| Formula | Symmetry | Case | Functional | Computed smallest valence-to-conduction band gap at the same k-point [eV] | measured |
|---|---|---|---|---|---|
| YScGa₄N₆ | Cm | +1.6% biaxial strain in (100), no Poisson relaxation | DFT-PBEsol | 2.583 | - |
| rutile (TiO₂) | - | -3% biaxial strain in (001), no Poisson relaxation | HSEsol | 3.386 | unstrained TiO2 (rutile, P42/mnm): smallest direct gap 3.2 eV |
| α-cristobalite SiO₂ | - | - | r²SCAN+D3(BJ) | 6.130 | SiO2 (P42/mnm): optical gap 8.75 eV (single crystal, 290 K, optical absorption threshold) |
| MgHgH₃F | Amm2 | at 8 GPa | DFT-PBE | 0.901 | - |
| ordered Si₀.₅Ge₀.₅ | Pmm2 | - | DFT-HSE06 | 1.281 | - |
| Sn₃N₄ | I-43d | - | DFT (LDA) | 0.368 | Sn3N4 (γ, spinel, Fd-3m): band gap 1.55 eV |
| InSb₃Se₆ | - | two-dimensional crystal | DFT-r2SCAN | 1.201 | - |
| CdZnCl4 | I-4 | - | HSE06@PBE | 5.045 | - |